Computed values

compound & symmetry & functional & remark & calculated bandgap energy [eV] & measured \\
\hline
Sr3Al3Ge2SbO14 & P321 & r²SCAN & - & 4.36 & - \\
Cr$_{3}$N$_{8}$Sr$_{8}$ & C2/m & HSE06 & - & 0.47 & - \\
La2Mg2In & C2/m & r²SCAN & - & 0.00 & - \\
BaCu2Se2 & Fddd & HSE06 & - & 1.60 & BaCu2Se2 (Pnma): band gap = 1.63 eV (diffuse reflectance) \\
K3CeCr2O8 & Cm & HSE06 & - & 1.54 & - \\
hexagonal dysprosia & - & GW (G0W0@r²SCAN) & 4f levels left out & 6.38 & Dy2O3 (Ia-3): band gap = 5.0 eV \\
Ag$_{2}$Al$_{4}$La$_{3}$ & C2/m & r²SCAN & - & 0.00 & - \\
Ag$_{2}$HgS$_{2}$SnTe$_{2}$ & C2 & GW (G0W0@HSE06) & - & 0.84 & - \\
BaCo$_{3}$La$_{2}$O$_{9}$ & Cm & r²SCAN+U & - & 0.00 & - \\
C$_{6}$H$_{6}$S$_{5}$ & P2$_{1}$/c & HSE06 & - & 2.84 & - \\
LiSi2As3 & Cc & HSE06 & - & 1.23 & - \\
O$_{3}$VYb & P$\bar{1}$ & r²SCAN+U & - & 0.00 & - \\
Ni$_{2}$SnZr$_{2}$ & P4$_{2}$/mnm & r²SCAN & - & 0.00 & - \\
CaO$_{6}$Pb$_{2}$Ra$_{3}$ & P$\bar{3}$m1 & HSE06 & - & 3.09 & - \\
Ag$_{8}$In$_{4}$Sr & I4/mmm & r²SCAN & - & 0.00 & - \\
Ce$_{3}$NpRb$_{4}$Te$_{8}$ & R$\bar{3}$m & r²SCAN+rVV10 & - & 0.98 & - \\
GdO$_{2}$Os$_{2}$P$_{2}$Pr & P4mm & HSE06 & 4f levels left out & 0.00 & - \\
sodium lanthanum titanate & Pmn2$_{1}$ & HSE06 & - & 3.68 & - \\
CsIrO$_{8}$P$_{2}$ & R$\bar{3}$ & r²SCAN & - & 0.00 & - \\
Au$_{8}$In$_{2}$Mg & Immm & r²SCAN & - & 0.00 & - \\
Cs3KCdCl6 & R-3c & HSE06 & - & 5.59 & - \\
BaGe$_{2}$Ni$_{3}$ & P6$_{3}$/mmc & HSE06 & - & 0.00 & - \\
Ba$_{2}$BiO$_{6}$Ru & Fm$\bar{3}$m & r²SCAN & - & 0.82 & - \\
K$_{2}$O$_{12}$Pu$_{3}$Tl & R$\bar{3}$m & HSE06 & - & 2.11 & - \\